Q: What does r2SCAN meta-GGA give for intermetallic VMn₂ (space group I4/mmm)?
A: The mean atomic volume is 11.3 Å³ per atom.

Q: What does r²SCAN+D3(BJ)-ATM+SOC give for A15 Mo₃Si (space group Pm3̄n)?
A: The mean atomic volume is 14.5 Å³ per atom.
In the lab, it shows a volume of 14.64 Å³/atom (diffraction).

Q: What does GGA-PBEsol give for intermetallic CdHfPd₂ (space group Fm3̄m)?
A: The mean atomic volume is 16.9 Å³ per atom.

Q: What does SOGGA11 give for Ni2B (space group I4/mcm)?
A: The mean atomic volume is 9.3 Å³ per atom.
In experiments on it, the volume is 8.82 Å³/atom (diffraction).

Task: estimate the MS0 result for intermetallic Hf₂OsAl₃ (space group P6₃/mmc).
Answer: mean atomic volume 16.5 Å³ per atom

Q: What does GGA-PBEsol give for InGa2As2Sb (space group Imm2)?
A: The mean atomic volume is 26.3 Å³ per atom.

Q: What does r2SCAN meta-GGA give for Zn₂InGaP₂O₂ (space group Pm) (periodic 2/2 multilayer)?
A: The mean atomic volume is 16.7 Å³ per atom.

Task: estimate the MACE-MPA-0 (machine-learned potential) result for Cs₃CuAgI (cesium copper silver iodide) (space group P4/mmm) (periodic 1/1 multilayer).
Answer: mean atomic volume 46.8 Å³ per atom

Task: estimate the r2SCAN meta-GGA result for Rh6FeIr (space group P-3m1) (2 + 2 superlattice) (remark: doubtful).
Answer: mean atomic volume 13.7 Å³ per atom

Q: What does r2SCAN meta-GGA give for Re₂AlGaSi₂ (rhenium aluminum gallium silicide) (space group P2₁/m) (periodic 2/2 multilayer)?
A: The mean atomic volume is 13.6 Å³ per atom.

Q: What does r²SCAN+SOC give for intermetallic Ta₄WRu₃ (space group P4/mmm)?
A: The mean atomic volume is 16.0 Å³ per atom.

Task: estimate the GGA-PBEsol result for Mg4TiIn (space group Amm2).
Answer: mean atomic volume 21.2 Å³ per atom

Q: What does GGA-PBEsol give for Nb₂Ta₂Co₆AgIr (space group R3m) (periodic 1/1 multilayer)?
A: The mean atomic volume is 13.3 Å³ per atom.

Task: estimate the DFT-LDA result for BaCaCuZn₄Ge₃ (space group Pmm2) (periodic 1/1 multilayer).
Answer: mean atomic volume 18.5 Å³ per atom

Task: estimate the HSE06 hybrid DFT result for RbScS2 (space group R3m).
Answer: mean atomic volume 24.4 Å³ per atom
In the lab, RbScS2 (R-3m) shows a volume of 23.98 Å³/atom (293 K, diffraction).

Q: What does GGA-PBEsol give for Bi2TaVO8 (space group I-4m2) (1 + 1 superlattice)?
A: The mean atomic volume is 14.9 Å³ per atom.